| Formula | Space group | Functional | Result | experiment |
|---|---|---|---|---|
| Rb3NaBe2F8 | P-3m1 | GW (G0W0@r2SCAN) | calculated direct gap E_g^dir 11.92 eV; VBM quasiparticle weight Z 0.82; quasi-particle pole strength at the conduction band bottom 0.91; calculated band gap with SOC 11.83 eV; calculated lowest direct bandgap including spin-orbit interaction 11.90 eV | - |
| GaSr₃N₃ | P6₃/m, hexagonal | HSE | calculated direct gap E_g^dir 1.53 eV; calculated band gap with SOC 1.42 eV | - |
| YMoB4 | Pbam | HSE | calculated direct gap E_g^dir 0.64 eV; calculated band gap with SOC 0.52 eV | band gap = 0.28 eV (resistivity vs temperature) |
| K4Au2BiSb | Amm2 | HSE | calculated direct gap E_g^dir 1.59 eV; calculated band gap with SOC 1.33 eV; calculated lowest direct bandgap including spin-orbit interaction 1.43 eV | - |
| CeAgH2Br8 | P-1 | r2SCAN+rVV10 | calculated direct gap E_g^dir 0.41 eV | - |
| PtGaF6 | P-1 | HSE | calculated direct gap E_g^dir 3.16 eV | - |
| TiInCuSe₂S | Cmcm, orthorhombic | HSE | calculated direct gap E_g^dir 0.16 eV; calculated band gap with SOC 0.15 eV; calculated lowest direct bandgap including spin-orbit interaction 0.15 eV | - |
| WCuRa₂O₆ | I4/mmm, tetragonal | HSE | calculated direct gap E_g^dir 3.50 eV; calculated band gap with SOC 3.37 eV | - |
| PtVS4 | P1 | HSE | calculated direct gap E_g^dir 1.16 eV; calculated band gap with SOC 1.12 eV | - |
| NpRbO₃ | Pm3̄m, cubic | HSE | calculated direct gap E_g^dir 2.71 eV | - |
| AlLiNa₂As₂ | Cmce, orthorhombic | HSE | calculated direct gap E_g^dir 2.11 eV; calculated band gap with SOC 2.04 eV | - |
| Eu2ZnCoO2S2 | P3m1 | HSE | calculated direct gap E_g^dir 0.75 eV | - |
| C₁₇H₁₄BrMnN₂O₄S | P1̄, triclinic | r2SCAN+rVV10 | calculated direct gap E_g^dir 1.71 eV | - |
| Ni₅GeO₁₀B₂ | Pmc2₁, orthorhombic | HSE | calculated direct gap E_g^dir 1.82 eV | - |
| LuBaLiO₃ | Cmcm, orthorhombic | HSE | calculated direct gap E_g^dir 4.59 eV; calculated band gap with SOC 4.36 eV; calculated lowest direct bandgap including spin-orbit interaction 4.55 eV | - |
| ZnK₂Te₂ | Ibam, orthorhombic | HSE | calculated direct gap E_g^dir 3.09 eV; calculated band gap with SOC 2.64 eV; calculated lowest direct bandgap including spin-orbit interaction 2.84 eV | band gap = 3.0 eV (powder, optical) |
| PaRb₂At₆ | Fm3̄m, cubic | HSE | calculated direct gap E_g^dir 3.17 eV | - |
| AcNa₄O₄ | C2/m, monoclinic | HSE | calculated direct gap E_g^dir 0.78 eV | - |
| CdRb₂SbH | P2₁/m, monoclinic | HSE | calculated direct gap E_g^dir 2.20 eV; calculated band gap with SOC 2.06 eV; calculated lowest direct bandgap including spin-orbit interaction 2.09 eV | - |
| RbAgSe₂O₈ | C2/m, monoclinic | r²SCAN | calculated direct gap E_g^dir 1.11 eV | - |
| C₂₄H₃₂Lu₂O₂₂ | P1̄, triclinic | r2SCAN+rVV10 | calculated direct gap E_g^dir 3.49 eV | - |
| Ce₂O₉As₂ | Cmce, orthorhombic | r²SCAN | calculated direct gap E_g^dir 2.27 eV | - |
| KLiCuBr4 | P-1 | HSE | calculated direct gap E_g^dir 2.09 eV | - |
| C4H7N3O3 | P21/c | HSE | calculated direct gap E_g^dir 5.31 eV; calculated band gap with SOC 5.30 eV | - |